First-principles data

CoRhGe2 (C2/m)
functional: r²SCAN
remark: the magnetic order is undecided
magnetization M: 0.00 μB/atom

CsGa4O(OH)3F8 (Pm)
functional: r²SCAN
ε_STH − ε_VBM: 3.56 eV
E_ST (hole): 1.75 eV

BiScO4 (P2/c)
functional: HSE
calculated bandgap energy: 2.62 eV

Ba2Sn3O8 (C2/m)
functional: HSE
calculated bandgap energy: 3.86 eV

NiPd2 (P-3m1), (0001) surface, slab: large
functional: RPBE
hydrogen adsorption energy calculated with the RPBE functional: -0.16 eV
sulfur adsorption energy calculated with the RPBE functional: -0.70 eV
DFT-RPBE ΔΔE_ads(H − S): 0.54 eV

Li28Zr17N32 (Cm), neutral N vacancy
functional: r²SCAN
change in net magnetic moment per vacancy: 0.00 Bohr magnetons

CoRuP2 (Pmn21), (101) face, spin-unpolarized
functional: r²SCAN
specific surface energy: 1.35 J/m2

Y5Sn3 (P63/mcm)
functional: r²SCAN
atomic volume: 28.6 Å³ per atom
experimental value: volume 28.03 Å³/atom (diffraction)

UNi4As2 (P42/mnm)
functional: r²SCAN
atomic volume: 14.0 Å³ per atom

Ba2Al2S5 (C2/c), Fe on Al's site
functional: derived from HSE06, and from the study of a defect (r2SCAN, against HSE06's band edges)
depth of the Fe acceptor level from the nearest band edge: 2.06 eV

Ni2AlGe (P21)
functional: r²SCAN
modulus of rigidity (G): 63 GPa
E-modulus: 168 GPa

Rb3TlCu2Nb2O2Te6 (P-1), Te-site Sb
functional: derived from HSE06, and from the study of a defect (r2SCAN, against HSE06's band edges, with one trapped carrier's self-interaction removed)
depth of the dopant acceptor level from the nearest band edge: 0.95 eV